DFT results

Q: What does r2SCAN+U+rVV10 shifted to the HSE06 gap give for C10H20MnO12 [P-1, No. 2]?
A: The direct absorption onset at α = 1 μm⁻¹ is 4.25 eV, the calculated optical absorption onset relative to E_g is 0.00 eV, the direct absorption onset at α = 10 μm⁻¹ is 4.62 eV, the α_dir(589 nm) is 0.00 per μm and the theoretical maximum power conversion efficiency of a 0.5 μm thick solar cell from direct absorption is 0.0 %.

Q: What does r²SCAN give for Ni2GaAl2 [P-3m1, No. 164]?
A: The σ_abs/V for a small spherical nanoparticle in water at λ = 400–700 nm is 16 μm²/μm³ and the σ_abs/V for a small spherical nanoparticle in water at λ = 700–1350 nm is 7.3 μm²/μm³.

Task: estimate the r²SCAN result for Ca7In10 [R-3m, No. 166].
Answer: unscreened plasma energy of the conduction electrons 2.77 eV, lowest principal unscreened plasma frequency 2.61 eV, lowest volume plasmon energy E_p 10.94 eV, plasmonic figure of merit −ε′/ε″ at 633 nm 0.26, α_s (opaque sample) 38 % and fraction of daylight transmitted by a 10-nm-thick film 23 %

Experiment gives BiSnSbO6 (cubic pyrochlore, Fd-3m) a band gap of 2.83 eV (powder, UV-vis diffuse reflectance).
Task: estimate the HSE result for BiSnSbO6 [P-31c, No. 163].
Answer: calculated energy gap 3.4 eV

Task: estimate the r²SCAN result for Ta6NbW2 [C2/m, No. 12].
Answer: atomic volume 18 Å³/atom

Task: estimate the r²SCAN result for Mg2Au2SbAs [Pm, No. 6].
Answer: Drude plasma frequency 2.51 eV, rms Fermi velocity ⟨v_F²⟩^(1/2) 6.80 ×10⁵ m/s, figure of merit ρ_0λ 55.1 ×10⁻¹⁶ Ω m², ħω_p,min 2.37 eV, max. plasma freq. 2.60 eV and electrical resistivity times electron mean free path (ρ·λ) for transport along the best axis 51.1 ×10⁻¹⁶ Ω m²

Task: estimate the r²SCAN result for Zr6AgBi [Fmmm] (remark: metallic, and in good metals electrons carry most of the heat).
Answer: bulk/shear modulus ratio 2.64, compressional wave velocity 4.28 km s⁻¹, transverse acoustic velocity 2.14 km s⁻¹, average sound velocity 2.41 km s⁻¹, Debye temperature (Θ_D) 254 K and minimum phonon thermal conductivity 0.60 W m⁻¹ K⁻¹

Task: estimate the r²SCAN result for Ir2SnP [P2_1/c, No. 14].
Answer: α_s (opaque sample) 47 %, fraction of daylight transmitted by a 10-nm-thick film 19 %, hyperbolic bandwidth 0.00 eV and avg. Im ε_inter for λ from 800 to 2500 nm 28